{"compound": "Ba3Cu", "space_group": "Cmmm, No. 65", "method": "LDA", "remark": "doubtful: it includes the strain energy of another functional's geometry", "formation energy from the elements [eV atom⁻¹]": 0.16}
{"compound": "C4H4N6S2", "space_group": "C2/c, No. 15", "system": "at 8 GPa", "method": "HLE16", "remark": "doubtful", "hole effective mass (harmonic mean over directions) [m_0]": 2.705}
{"compound": "LiZrPtGa", "space_group": "F-43m", "method": "HSE12s", "conduction-band effective mass [m_0]": 1.37}
{"compound": "Fe3As", "space_group": "P6_3/mmc, No. 194", "system": "120° magnetic order", "method": "SOGGA", "density of states N(E) averaged over approximately EF ± 0.2 eV [states/eV per atom]": 1.499, "highest spin magnetic moment among all atomic sites [Bohr magnetons]": 1.431, "energy relative to the FM-initialized state [meV per Fe atom]": 131.7}
{"compound": "C16H6F4N2O2", "space_group": "P2_1/c, No. 14", "system": "at 4 GPa", "method": "r2SCAN+D3(BJ)", "volume [Å3/atom]": 8.7, "measured": "C16H6F4N2O2 (P21/c) at ambient pressure: volume = 10.29 Å³/atom (100 K, diffraction)"}
{"compound": "L21 Ni2CuSn", "method": "r2SCAN+rVV10", "volume [Å3/atom]": 12.9, "measured": "volume = 13.05 Å³/atom (diffraction)"}
{"compound": "Sb4SSeTe4", "system": "2D sheet, uniaxially strained by -2% along a shortest lattice vector", "method": "revTPSS", "theoretical smallest direct gap [eV]": 0.917}
{"compound": "VPt3Zn2", "space_group": "P4/mmm, No. 123", "system": "-1.6% isotropic strain within the (001) plane", "method": "r2SCAN", "out-of-plane strain ε⊥ for the (001) orientation [%]": 1.782}
{"compound": "CaTiCl5", "space_group": "C2/c, No. 15", "method": "PBEsol+DMFT", "theoretical energy gap [eV]": 0.92}
{"compound": "WCrNi", "space_group": "Imma", "system": "+2% biaxial strain in the (010) plane", "method": "LDA (VWN)", "density of states N(E) averaged over approximately EF ± 0.2 eV [states/eV per atom]": 1.153}
{"compound": "CaAuGa", "space_group": "Pnma", "method": "HSE06", "theoretical energy gap [eV]": 0.00}
{"compound": "URh2Si2", "space_group": "Fmmm, No. 69", "system": "+1.5% isotropic strain within the (110) plane", "method": "HSE06", "density of states N(E) averaged over approximately EF ± 0.4 eV [states/eV per atom]": 0.337, "highest spin magnetic moment among all atomic sites [Bohr magnetons]": 2.107, "measured": "URh2Si2 (I4/mmm): ordered moment = 1.96 μB (for U, at 4.2 K, by neutron diffraction, on a polycrystal)"}